Computed values

Crystal; Space group; System; Method; Remark; Result; experiment
AgAlTe2; R3m; Sn substituting for Al, 1 in 7; DFT (PBE); -; substitution energy 0.14 eV; -
orthorhombic SrCaH4 (010); Pmc21; 6.9 Å thin film; HSE06+D3(BJ); -; calculated bandgap 3.63 eV; -
monoclinic In3Al3AsSb5; Pm; neutral aluminum monovacancy (next to 4 Sb), 24-atom supercell, referenced to the pure elements; PET-OMAD-S (machine-learned potential); -; E_f 2.09 eV; -
rhombohedral In2Al3P4As (11-20); R3m; 4.0 Å thin film; DFT-LDA; doubtful: it includes the strain energy of another functional's geometry; γ_surf 0.78 J/m^2; -
tetragonal TiNiCu (110); I4mm; 6.6 Å thin film; DFT (PBE); -; mean density of states in a window of roughly ±0.2 eV centred on E_F 0.769 states/eV per atom; -
FePd; P-6m2; (11-20) surface, 5.4 Å film; MACE-MPA-0 (machine-learned potential); -; γ_surf 1.63 J/m^2; -
orthorhombic Ni2InSb (100); Pmn21; 7.7 Å thin film; DFT (PBEsol); -; work function 4.56 eV; -
Sc5InN6; P-3m1; neutral N vacancy (site 1 of 3), 48-atom cell, from the pure elements; DFT-LDA; doubtful: it includes the strain energy of another functional's geometry; E_f 4.03 eV; -
monoclinic TaNbO5; P2/m; hydrogen on the oxygen site (site 6 of 6), 10% H substitution; DFT (PBE); -; "calculated maximum bandgap in the neighbourhood of the Fermi energy 2.626 eV; calculated gap between the highest occupied and lowest unoccupied levels 0.000 eV"; -
rhombohedral Ca4SiGe7; R3m; -; AM05; doubtful: it includes the strain energy of another functional's geometry; ΔE_mix vs. R-3m CaSi2 and R-3m CaGe2 4.364 meV atom⁻¹; -
cubic Sn3SiGe4; P-43m; -; DFT-LDA; -; "Hill shear modulus 41.39 GPa; Hill Young's modulus E_H 101.4 GPa; ΔE_mix vs. F-43m SiGe and F-43m SnGe 26.72 meV atom⁻¹; Poisson's ratio (Hill) 0.225; Vickers hardness predicted by an empirical model 6.250 GPa; speed of sound (longitudinal, polycrystalline) 4.599 km s⁻¹"; -
molybdenum(VI) oxide-II; P21/m; -; rev-vdW-DF2; -; "unit-cell edge length a 3.902 angstrom; unit cell dimension b 3.703 angstrom; lattice parameter c 7.260 angstrom"; a = 3.954, b = 3.687, c = 7.095 Å (on the paper's own axes)
rhombohedral Ga2Al5As5Sb2; R3m; neutral antimony antisite on the aluminum site (site 3 of 5), 42-atom supercell, referenced to the pure elements; PET-MAD-S 1.6 (machine-learned potential); -; E_f 2.79 eV; -
orthorhombic InGaAl4P6; C222; -; DFT (PBEsol); -; incompressibility 83 GPa; -
hexagonal RbSn2AsBr2; P-6m2; chlorine on the bromine site, substituted fraction x = 1/8; r2SCAN meta-GGA; -; substitution energy -0.29 eV; -
ilmenite-type magnesium metastannate (0001); R-3; 18.6 Å thin film; r2SCAN meta-GGA; -; E_vac − E_VBM 6.31 eV; -
monoclinic PbZnO2 (010); P21/m; 16.5 Å thin film; HSE06+D3(BJ); doubtful: the cells may differ in a second way, such as a distortion that only some of them made, so their differences needn't come from the stated change; E_vac − E_VBM 5.54 eV; -
orthorhombic HfTaB4; Immm; -; DFT (PBE); -; mean density of states in a window of roughly ±0.4 eV centred on E_F 0.228 states/eV per atom; -
tetragonal GeSi9; I-4; boron on the silicon site (site 1 of 3), substituted fraction x = 1/27; DFT (PBEsol); -; "calculated maximum bandgap in the neighbourhood of the Fermi energy 0.346 eV; calculated gap between the highest occupied and lowest unoccupied levels 0.000 eV"; -
GeSi2N4; Pm; neutral Ge vacancy (site 1 of 2), 28-atom cell; HSE06 hybrid DFT; doubtful; "calculated maximum bandgap in the neighbourhood of the Fermi energy 2.356 eV; M_tot per cell 4 μB"; -
Cu2WS4; P-42m; sheet, 2 layers; PBE+D3(BJ); -; E_vac − E_VBM 5.68 eV; -
Hf2Sn2TeS3Se4; -; two-dimensional crystal; DFT-LDA; doubtful; E_vac − E_VBM 6.08 eV; -
SnSiGe2; P3m1; V substituting for Sn, under +2% of biaxial strain in the (0001) plane, 1 in 9; DFT-LDA; -; "unit-cell edge length a 4.146 angstrom; lattice parameter c 6.691 angstrom; ⟨d⟩ from the doped site to its 4 NNs 2.413 angstrom; lattice volume change on a per-atom basis -0.128 %"; -
HfTa2C3; I4/mmm; Zr substituting for Hf, 20% Zr; r2SCAN meta-GGA; -; "unit-cell edge length a 3.199 angstrom; lattice parameter c 13.55 angstrom; ⟨d⟩ from the doped site to its 6 NNs 2.288 angstrom; lattice volume change on a per-atom basis 0.309 %"; -
Mg2Cd2HgTe5; C2; -; DFT (PBEsol); -; heat of formation -0.51 eV/atom; -
triclinic AlInSe2; P1; -; PET-OMat-S+D3(BJ) (machine-learned potential); -; maximum zone-centre phonon frequency ω_max of the modelled cell 337.4 cm^-1; -
tetragonal InB5Al2N8; I-4m2; neutral indium antisite on the aluminum site, 32-atom supercell, referenced to the pure elements; r2SCAN meta-GGA; doubtful; E_f 5.19 eV; -
aluminum nitride (AlN); -; two-dimensional crystal; DFT (PBEsol); -; "nearest-neighbor distance averaged over all atoms 1.803 angstrom; thickness between the outermost atoms 0.000 angstrom; avg. distance from Al to its 3 NNs 1.803 angstrom"; -
tetragonal Ni3Cu2Al5; P4/mmm; -; DFT (PBE); -; "c33 163.6 GPa; c44 111.2 GPa; Poisson's ratio (Hill) 0.297; speed of sound (longitudinal, polycrystalline) 6.343 km s⁻¹; polycrystalline shear wave velocity 3.407 km s⁻¹; Debye temperature (elastic) 487.1 K"; -
Sn2ZrPtS4Se4; -; neutral tin monovacancy in a sheet, 36-atom supercell; DFT (PBE); -; "calculated maximum bandgap in the neighbourhood of the Fermi energy 0.597 eV; calculated gap between the highest occupied and lowest unoccupied levels 0.597 eV"; -
trigonal HfSnS4; P3m1; indium on the hafnium site, substituted fraction x = 1/4; r²SCAN+rVV10; doubtful: it includes the strain energy of another functional's geometry; substitution energy 4.97 eV; -
beta-magnesium dichloride; -; sulfur on the chlorine site, doped at 1 in 36, biaxially strained by +1% in the (0001) plane; r²SCAN+D3(BJ); doubtful: it includes the strain energy of another functional's geometry; substitution energy 3.08 eV; -